First-principles data

famatinite-type Cu₃SbSe₄
functional: LDA
volume: 21 Å³/atom
measured: volume = 22.59 Å³/atom (diffraction)

1T-chromium ditelluride
functional: GGA-PBE
volume: 26 Å³/atom

AlN [F-43m]
functional: optB86b-vdW
volume: 11 Å³/atom
measured: AlN (P63mc): volume = 10.43 Å³/atom (diffraction)

Bi2CdS4 [C2/m]
functional: r2SCANh
volume: 25 Å³/atom

tetragonal Ti₂Ag [I4/mmm]
functional: r²SCAN
volume: 17 Å³/atom

lawrencite (FeCl2) [R-3m]
functional: LDA
volume: 19 Å³/atom
measured: volume = 21.91 Å³/atom (diffraction)

L12 PdCu₃
functional: optB86b-vdW
volume: 13 Å³/atom
measured: volume = 12.56 Å³/atom (diffraction)

claudetite (As2O3) [P21/c]
functional: MACE-MPA-0 (a learned potential that was trained on PBE), at its own relaxed structure and not DFT's
volume: 18 Å³/atom
measured: volume = 15.30 Å³/atom (diffraction)

MnPd [Pm-3m]
functional: BLYP
volume: 15 Å³/atom
measured: volume = 15.63 Å³/atom (diffraction)

3C-silicon carbide [F4̄3m]
functional: r2SCANh
volume: 10 Å³/atom
measured: volume = 10.35 Å³/atom (diffraction)

cubic perovskite calcium titanium oxide
functional: revPBE+D3
volume: 11 Å³/atom
measured: CaTiO3 (Pnma): volume = 11.18 Å³/atom (diffraction)

alpha-calcium fluoride
functional: PET-OMat (a learned potential that was trained on PBE), at its own relaxed structure and not DFT's
volume: 14 Å³/atom
measured: volume = 13.58 Å³/atom (diffraction)